Fe<sub>2</sub>SeTe (space group P-6m2) by DFT (PBE) -> cell volume per atom 17.5 Å3/atom
vanadium(II) bromide (space group P-3m1) by r2SCAN meta-GGA (remark: not the ground state; doubtful) -> hole conductivity effective mass (directional harmonic mean) 2.778 m0
indium gallium aluminum phosphide InGa<sub>2</sub>AlP<sub>4</sub> (space group Cm), (010)-plane biaxial strain: -2% by DFT (PBE) -> cell volume per atom 21.5 Å3/atom
gamma-titanium monohydride (space group P4<sub>2</sub>/mmc), P = 5 GPa by DFT (PBE) -> cell volume per atom 9.6 Å3/atom
SnGe3Si2N8 (space group Pm), +1.5% uniaxial strain along [100] by HSE06@PBE -> calculated smallest direct gap 3.314 eV
LN (space group P2<sub>1</sub>/c), uniaxial strain ε = -3% along [010] by PET-MAD-S 1.6 (machine-learned potential) -> cell volume per atom 11.9 Å3/atom [lab value: unstrained LiNbO3 (R3c): volume 10.55 Å³/atom (diffraction)]
MgBiSbSe<sub>4</sub> (space group C2/m), uniaxial strain ε = +2% along [100] by DFT (PBE) -> distance from selenium to the furthest atom in its first coordination sphere 3.187 Å, mean transverse strain ε<sub>trans</sub> -0.528 %
Cu2GaAlO4 (space group P-3m1) by SevenNet-0 (machine-learned potential) (remark: without LO-TO splitting) -> highest-frequency Γ mode without LO–TO splitting 751 1/cm
MgY<sub>2</sub>GeS<sub>6</sub> (space group P-6m2), P = 4 GPa by PET-MAD-S 1.6 (machine-learned potential) -> cell volume per atom 22.2 Å3/atom
Cu3FeSi4 (space group R3), at 5 GPa by DFT (PBE) -> DOS within ~0.2 eV of E<sub>F</sub> 0.422 states/eV per atom
Hf<sub>2</sub>ZrS<sub>2</sub>Se<sub>4</sub>, atomically thin sheet, +2% in-plane biaxial strain by r2SCAN meta-GGA -> conduction band minimum below the vacuum level 5.03 eV
lanthanum yttrium gallium oxide LaYGa<sub>2</sub>O<sub>6</sub> (space group P4/mmm) by GW (G0W0@PBE) -> calculated smallest direct gap 4.524 eV
InSb3Se2Te4 (space group Pm) by r2SCAN meta-GGA (remark: doubtful: it includes the strain energy of another functional's geometry) -> formation energy per atom -0.22 eV per atom
yttrium orthoaluminate (space group R32) by GW (G0W0@PBE) -> calculated energy gap 6.07 eV
AuCu3-type YIn<sub>3</sub> by DFT (PBEsol) -> cell volume per atom 23.8 Å3/atom [lab value: volume 24.33 Å³/atom (diffraction)]
Ca2ScNbO6 (space group P4/mmm) by DFT (PBE) -> calculated energy gap 1.40 eV